## silver zinc gallium oxide (AgZn2GaO4) (P2/m)
HSE06@PBE results
computed smallest direct gap: 2.516 eV

## hexagonal rubidium arsenide, +2% biaxial strain in the (0001) plane
MACE-MPA-0 (machine-learned potential) results
volume: 45 Å³/atom

## CrI2 (chromium diiodide) (P21), -3% uniaxial strain along [100]
TPSS results
largest spin moment on one atom: 3.668 μB
observed: unstrained CrI2 (Cmc21): ordered moment 2.95 μB (for Cr, 8 K, time-of-flight neutron powder diffraction)

## Y2TaNbO8 (C2)
GGA-PBEsol results
volume: 12 Å³/atom

## NaNbO3 (sodium niobium oxide) (R3m)
DFT-LDA results
volume: 12 Å³/atom
observed: NaNbO3 (Pbcm): volume 11.88 Å³/atom (diffraction)

## TaCr2 (P63/mmc)
r2SCAN meta-GGA results
volume: 14 Å³/atom
observed: volume 14.11 Å³/atom (diffraction)

## LiGe3O4 (Cmmm), at 20 GPa
PET-OMat-S (machine-learned potential) results
volume: 10 Å³/atom

## wurtzite CdTe (P63mc)
GGA-PBEsol results
remark: without LO-TO splitting
highest zone-center phonon: 145 cm-1
observed: CdTe (F-43m): highest zone-centre phonon 141 cm⁻¹ (Raman scattering)

## PtPb4 (P4/nbm), at 4.5 GPa
SCAN results
remark: doubtful: the k-mesh, or the interpolation on it, may be too coarse
density of states within about 0.2 eV of the Fermi level: 0.426 states/eV per atom

## magnesium cadmium sulfide (Mg4CdS5) (R3m)
MACE-MPA-0 (machine-learned potential) results
remark: without LO-TO splitting
highest zone-center phonon: 395 cm-1

## scandium gallium nitride (ScGaN2) (P4/mmm)
HSE06 hybrid DFT results
computed band gap: 0.7 eV

## ScInN2 (R-3m), +3.6% biaxial strain in the (0001) plane, other dimensions held
GGA-PBE results
energy relative to the unstrained cell: 41.32 meV/atom
mean in-plane stress, positive in tension: 13.59 GPa

## LiGaSiO4 (C2/m), at 8 GPa
r2SCAN meta-GGA results
remark: doubtful
hole mass (harmonic mean over directions): 1.684 m_e

## 19H-silicon carbide, +2% biaxial strain in the (10-10) plane, other dimensions held
non-SCC DFTB (tight binding) results
energy relative to the unstrained cell: 11.91 meV/atom
mean in-plane stress, positive in tension: 8.117 GPa

## tin lead silicide (SnPb8Si) (Cm)
GGA-PBE results
volume: 41 Å³/atom

## ZrSn2PtS8 (C2/m)
r2SCAN meta-GGA results
lattice constant a: 12.51 Å
lattice constant b: 7.392 Å
lattice constant c: 7.130 Å
density: 4.716 g/cm³
mean distance to the nearest neighbour: 2.474 Å
β of the conventional cell: 123.5 °

## rhombohedral yttrium oxyfluoride (R-3m), -2.4% biaxial strain in the (0001) plane
PET-MAD-S 1.6 (machine-learned potential) results
volume: 13 Å³/atom
observed: unstrained YOF (R-3m): volume 13.10 Å³/atom (diffraction)

## GaSe (gallium(II) selenide), 2D slab, +1% biaxial strain in its plane
GGA-PBEsol results
computed smallest direct gap: 1.979 eV

## Ti4CN3 (Pm-3m), at 10 GPa
PET-MAD-S 1.6 (machine-learned potential) results
remark: without LO-TO splitting
highest zone-center phonon: 604 cm-1

## Bi3SbSe6 (R3m)
SevenNet-0+D3(BJ) (machine-learned potential) results
remark: without LO-TO splitting
highest zone-center phonon: 176 cm-1

## Ge2VSbTe5 (P3m1), -0.5% uniaxial strain along [11-20]
DFT-LDA results
computed band gap: 0.0 eV

## Ni-Fe compound NiFe (Fd-3m)
SevenNet-0 (machine-learned potential) results
formation energy: 0.0 eV/atom

## BiSbSeTe2 (R3m), +3.6% biaxial strain in the (0001) plane
PBE+D3(BJ) results
lattice constant a: 4.397 Å
lattice constant c: 28.32 Å
density: 6.986 g/cm³
mean distance to the nearest neighbour: 3.051 Å
shortest distance from Sb to its first shell of neighbours: 3.028 Å
longest distance from Sb to its first shell of neighbours: 3.048 Å

## Cd2SnSiN4 (Pc)
GGA-PBE results
electron effective mass: 0.13 m_e

## manganese rhenium sulfide (MnReS4) (P-1), -2.25% uniaxial strain along [001]
PBE+D3(BJ) results
computed smallest direct gap: 0.753 eV

## Cd2ZnSTe2 (Imm2), +1% biaxial strain in the (001) plane
PBE+D3 results
energy relative to the unstrained cell: 0.507 meV/atom
mean in-plane stress, positive in tension: 0.460 GPa

## calcium iron fluoride (CaFeF4) (I4/mcm), -1.2% biaxial strain in the (001) plane
MACE-MPA-0 (machine-learned potential) results
volume: 13 Å³/atom

## h-boron nitride (P63/mmc)
rev-vdW-DF2 results
lowest optical phonon at the zone centre (negative if imaginary): 36.09 cm⁻¹

## tin germanide (Sn3Ge5) (Pm), +1% biaxial strain in the (001) plane, other dimensions held
RPBE results
density of states within about 0.2 eV of the Fermi level: 0.143 states/eV per atom
energy relative to the unstrained cell: 1.848 meV/atom
mean in-plane stress, positive in tension: 0.975 GPa

## KO3Cl (Pnma), +6.75% shear strain between [001] and [100]
HSE06@PBE results
remark: doubtful: the step to a band edge, which was taken from another method's bands, may not hold here
computed band gap: 7.4 eV
observed: unstrained KO3Cl (P21/m): band gap 8.0 eV (reflection and photoemission yield spectra)

## Hg4SSeTe2 (Pm)
GGA-PBE results
volume: 33 Å³/atom

## magnesium zinc oxide (MgZn4O5) (I-4m2), +2% biaxial strain in the (110) plane
GGA-PBEsol results
hole mass (harmonic mean over directions): 0.534 m_e
energy relative to the unstrained cell: 2.642 meV/atom
mean in-plane stress, positive in tension: 1.777 GPa